At the r2SCAN+U level, orthorhombic La2CoO4 shows a maximum on-site magnetic moment of 2.48 Bohr magnetons, a net magnetization of 0.00 T and a ferromagnetic stabilization energy relative to the lowest competing magnetic order of -80 meV per magnetic atom. As measured, it has an ordered moment of 2.9 μB (for Co).
At the DFT-r2SCAN level, Ce3CoGe3 [Imm2] shows a maximum on-site magnetic moment of 1.17 Bohr magnetons, a net magnetization of 0.20 T and an absolute DOS spin polarization at EF of 76 %.
According to r2SCAN+U, rhombohedral In3VO6 [R-3] (remark: the magnetic order is undecided) has a maximum on-site magnetic moment of 1.57 Bohr magnetons, a net magnetization of 0.19 T and a ferromagnetic stabilization energy relative to the lowest competing magnetic order of 0.0 meV per magnetic atom.
According to r2SCAN+U, rhombohedral Mg3Ni3MnO8 [R-3m] has a maximum on-site magnetic moment of 2.66 Bohr magnetons, a net magnetization of 0.24 T and a ferromagnetic stabilization energy relative to the lowest competing magnetic order of -10 meV per magnetic atom.
At the DFT-r2SCAN level, Ba2MnTeO6 [Fm-3m] shows a maximum on-site magnetic moment of 4.13 Bohr magnetons, a net magnetization of 0.00 T and a ferromagnetic stabilization energy relative to the lowest competing magnetic order of -52 meV per magnetic atom. Experimentally, Ba2MnTeO6 (Fm-3m) has an ordered moment of 4.34 μB (for Mn, 2.1 K, neutron powder diffraction).
At the r2SCAN+U level, monoclinic Ca3Mo2O7 [Cc] shows a maximum on-site magnetic moment of 1.05 Bohr magnetons, a net magnetization of 0.00 T and a ferromagnetic stabilization energy relative to the lowest competing magnetic order of -39.1 meV per magnetic atom.
According to r2SCAN+U, NiTeO3 [Pnma] has a maximum on-site magnetic moment of 1.70 Bohr magnetons, a net magnetization of 0.00 T and a ferromagnetic stabilization energy relative to the lowest competing magnetic order of -24 meV per magnetic atom. In the lab, NiTeO3 (Pnma) shows an ordered moment of 1.88 μB (for Ni, along b, 2.5 K, neutron powder diffraction).
At the r2SCAN+U level, trigonal Al2MoF9 [P-3m1] shows a maximum on-site magnetic moment of 1.75 Bohr magnetons, a net magnetization of 0.00 T and a ferromagnetic stabilization energy relative to the lowest competing magnetic order of -1 meV per magnetic atom.
At the r2SCAN+U+rVV10 level, triclinic Fe3H9S2O15 [P1] shows a maximum on-site magnetic moment of 4.01 Bohr magnetons, a net magnetization of 0.00 T and a ferromagnetic stabilization energy relative to the lowest competing magnetic order of -86.4 meV per magnetic atom.
According to DFT-r2SCAN, monoclinic Sr3Ir2O7 [P2/c] has a maximum on-site magnetic moment of 0.35 Bohr magnetons, a net magnetization of 0.00 T and a ferromagnetic stabilization energy relative to the lowest competing magnetic order of -3 meV per magnetic atom. Experimentally, Sr3Ir2O7 (tetragonal Ruddlesden-Popper n=2, Ccce) has an ordered moment of 0.52 μB (for Ir, neutron diffraction).
At the DFT-HSE06 level, rhombohedral ZnCoFe4O8 [R3m] (remark: the magnetic order is undecided) shows a maximum on-site magnetic moment of 4.00 Bohr magnetons, a net magnetization of 1.02 T and a ferromagnetic stabilization energy relative to the lowest competing magnetic order of -117 meV per magnetic atom. When Co0.5Zn0.5Fe2O4 (alloy, Fd-3m) is measured, the saturation moment per atom is 0.8286 μB (nanostructure, 4 K, VSM to 10 T).
At the DFT-r2SCAN level, FeGaAl [I4mm] shows a maximum on-site magnetic moment of 1.36 Bohr magnetons, a net magnetization of 0.00 T, an absolute DOS spin polarization at EF of 0.00 % and a ferromagnetic stabilization energy relative to the lowest competing magnetic order of -140 meV per magnetic atom.
At the r2SCAN+U level, cubic MgMo2O4 [Fd-3m] shows a maximum on-site magnetic moment of 1.75 Bohr magnetons, a net magnetization of 0.00 T and a ferromagnetic stabilization energy relative to the lowest competing magnetic order of -217 meV per magnetic atom.